First-principles data

Q: What does r2SCAN+SOC give for L12 Pt3Sn (space group Pm-3m) (-2% biaxial strain in the (001) plane)?
A: The V/N is 16.0 Å³ per atom.
As measured, unstrained Pt3Sn (Pm-3m) has a volume of 16.00 Å³/atom (diffraction).

Q: What does HISS give for AlCoIrNi (space group Pmmm) (remark: doubtful: it relaxed to a cell whose proportions differ from the given one's by over 8%)?
A: The V/N is 12.8 Å³ per atom.

Q: What does WC give for BePbZnCdS4 (space group I-4)?
A: The V/N is 21.6 Å³ per atom.

Q: What does HSE06 give for HfRh2Ga (space group Immm)?
A: The V/N is 15.3 Å³ per atom.

Task: estimate the PET-MAD-S 1.6 (machine-learned potential) result for trigonal Bi$_{3}$Sb$_{2}$Te (space group P-3m1, trigonal).
Answer: V/N 32.4 Å³ per atom

Task: estimate the HSE06 result for tetragonal magnesium lithium tin telluride MgLi$_{2}$SnTe$_{4}$ (space group I-4, tetragonal) (at a pressure of 1 GPa).
Answer: V/N 31.7 Å³ per atom

Q: What does MACE-MPA-0 (machine-learned potential) give for tetragonal Y$_{3}$PtZn$_{2}$ intermetallic (space group P4/mmm, tetragonal)?
A: The V/N is 22.3 Å³ per atom.

Task: estimate the r2SCAN result for tetragonal Hf$_{2}$N$_{2}$S (space group I4/mmm, tetragonal).
Answer: V/N 20.0 Å³ per atom